1. TiSiC2 (No. 156): PBE0 theoretical smallest direct gap 2.206 eV
2. ordered Mg0.5Cd0.5S (No. 156), cell parameters taken from MgCdSe2: PBE0@PBE theoretical smallest direct gap 3.080 eV
3. ordered Sn0.75Ge0.25Se (No. 6), under biaxial strain of +1% in the (001) plane: HSE06@PBE theoretical smallest direct gap 1.449 eV
4. delafossite CuYO2 (R-3m): r2SCAN meta-GGA theoretical smallest direct gap 2.992 eV
5. Sn2CO6 (C2): GW (G0W0 from PBE) theoretical smallest direct gap 3.462 eV
6. In2GaAlS6 (No. 146): PBE0@PBE theoretical smallest direct gap 2.369 eV
7. CdGeP2 chalcopyrite: HSE06@PBE theoretical smallest direct gap 1.323 eV; vs experiment: band gap = 1.72 eV (chalcopyrite, 300 K, direct, undoped)
8. ZrO2 (P42/nmc), +3.6% biaxial strain in the (001) plane: HSE06@PBE theoretical smallest direct gap 5.452 eV; vs experiment: ZrO2 (tetragonal, P42/nmc): smallest direct gap = 5.87 eV (film, nanostructure, 5 nm layers in Al2O3 nanolaminate, Al2O3 absorption subtracted, optical transmission and reflection)
9. ordered W0.5Mo0.5S2 (No. 187), under biaxial strain of +1% in the (0001) plane: TPSS theoretical smallest direct gap 1.425 eV; vs experiment: unstrained W0.5Mo0.5S2 (alloy, 2H, P63/mmc): smallest direct gap = 1.94 eV (80 K, reflectance spectroscopy)
10. Mg5Hg3S4Se4 (No. 160), +3% biaxial strain in (0001), no Poisson relaxation: WC theoretical smallest direct gap 0.188 eV
11. HfSiO4 (No. 5): HSE06 hybrid DFT theoretical smallest direct gap 6.296 eV
12. Ga2CS (No. 156): GW (G0W0 from LDA) theoretical smallest direct gap 1.698 eV
13. ordered OsGe0.25Si0.75 (No. 146), +3% biaxial strain in (11-20), no Poisson relaxation: DFT (PBE) theoretical smallest direct gap 0.411 eV
14. NaLaZr2O6 (No. 123), pressure: 9 GPa: SCAN theoretical smallest direct gap 3.947 eV
15. AlB3N4 (No. 187), pressure: 4 GPa: r2SCAN+D3(BJ) theoretical smallest direct gap 2.668 eV
16. HfZrGe2O8 (No. 82), -2.25% biaxial strain in (001), no Poisson relaxation: HSE06@PBE theoretical smallest direct gap 6.359 eV